With HSE06, we obtain for cubic CdMg3O4 (Pm-3m) (under biaxial strain of -1.5% in the (111) plane) a calculated direct gap Eg,dir of 4.620 eV. Calculations on rhombohedral Ga4PAs3 (R3m) with PBE yield a calculated direct gap Eg,dir of 0.414 eV. In experiments on Ga4PAs3 (alloy, F-43m), the band gap is 1.72 eV (film, photoluminescence). Calculations on orthorhombic AlGa3P4 (Amm2) ((001)-plane biaxial strain: +1.5%, cell clamped out of plane) with GW (G₀W₀@PBE) yield a calculated direct gap Eg,dir of 2.114 eV. With PBEsol, we obtain for trigonal Al2GaN3 (P3m1) (constrained to the InAl2N3 lattice) a calculated direct gap Eg,dir of 2.135 eV. Experiment gives Al2GaN3 (alloy, P63mc) a band gap of 4.87 eV (film, optical transmittance and reflectance). With HSE06@PBE, we obtain for trigonal Mo2SSeTe2 (P3m1) (under biaxial strain of -1.5% in the (0001) plane) a calculated direct gap Eg,dir of 1.186 eV. With HSE06@PBE, we obtain for a sheet of SnI2 a calculated direct gap Eg,dir of 3.035 eV. Calculations on orthorhombic KNa2S3 (Amm2) with PBE yield a calculated direct gap Eg,dir of 1.646 eV. With GW (G₀W₀@LDA), we obtain for zinc-blende AlN a calculated direct gap Eg,dir of 5.795 eV. Experimentally, AlN (F-43m) has a smallest direct gap of 5.93 eV (film, spectroscopic ellipsometry). With HSE06@PBE, we obtain for SrCaHf2O6 (Imm2) a calculated direct gap Eg,dir of 5.989 eV. With PBEsol+U, we obtain for chalcopyrite GaCuSe2 (I-42d) ((001)-plane biaxial strain: +3%, cell clamped out of plane) a calculated direct gap Eg,dir of 0.303 eV. When unstrained GaCuSe2 (I-42d) is measured, the band gap is 1.7 eV (experimental value quoted from Samanta). With GW (G₀W₀@PBE), we obtain for Ca5ZnO6 (P-3m1) a calculated direct gap Eg,dir of 5.348 eV. Calculations on trigonal PtSn4Se10 (P-3m1) (+1% strain applied along the [11-20] axis) with r2SCAN+rVV10 (remark: doubtful: the gap is so narrow that the bands may be crossed or inverted) yield a calculated direct gap Eg,dir of 1.196 eV.